{"formula": "La6PtSe3S2", "sg": "P-1", "case": "neutral Se vacancy (VSe) (site 2 of 2), 36-atom cell", "xc": "PBEsol", "DOS within ~0.4 eV of EF [states/eV per atom]": 0.672}
{"formula": "Cs2SrCdAs2", "sg": "P-4m2", "case": "neutral As-on-Cd antisite (AsCd), 48-atom cell, from the pure elements", "xc": "r2SCAN", "defect formation energy [eV]": 1.15}
{"formula": "Sn4GeS5Se5", "sg": "Cm", "xc": "LDA", "remark": "doubtful: it includes the strain energy of another functional's geometry", "formation energy per atom [eV/atom]": -0.37}
{"formula": "A15 Nb3Al", "sg": "Pm-3n", "xc": "PBEsol", "formation energy per atom [eV/atom]": -0.19, "lab value": "formation enthalpy -77 kJ/mol (powder, 298 K, Knudsen effusion vapour pressure)"}
{"formula": "HfNi2Si2", "sg": "I4/mmm", "case": "substitutional Sb on the Hf site (SbHf), 1 in 5", "xc": "r2SCAN", "DOS within ~0.4 eV of EF [states/eV per atom]": 0.493}
{"formula": "MgAs2", "sg": "I4122", "case": "substitutional Be on the Mg site (BeMg), 1 in 16", "xc": "r2SCAN+D3(BJ)-ATM", "computed maximum gap around the Fermi energy [eV]": 1.229, "computed gap between the highest occupied and lowest unoccupied levels [eV]": 1.229}
{"formula": "ZrO2", "sg": "Pca21", "case": "(110) surface, 3.6 Å film", "xc": "HSEsol", "ionization potential (IP) [eV]": 6.83}
{"formula": "MnSe", "sg": "P4/nmm", "xc": "OFR2", "DOS within ~0.4 eV of EF [states/eV per atom]": 0.026, "largest atomic spin magnetic moment [μB]": 3.880}
{"formula": "SrCuBiS3", "sg": "P21/m", "xc": "vdW-DF2", "computed minimum direct band gap [eV]": 1.014}
{"formula": "HgInCl", "sg": "I4/mmm", "case": "substitutional Pb on the In site (PbIn), 1 in 10", "xc": "r2SCAN+rVV10", "substitutional energy [eV]": 0.44}
{"formula": "Y8SiSe3S4", "sg": "R-3m", "case": "substitutional I on the Se site (ISe), 1 in 6", "xc": "r2SCAN", "DOS within ~0.4 eV of EF [states/eV per atom]": 0.360}
{"formula": "CoTi2Ge2", "sg": "P4/mbm", "case": "(100) surface, 12.1 Å film", "xc": "LDA", "DOS within ~0.2 eV of EF [states/eV per atom]": 0.635}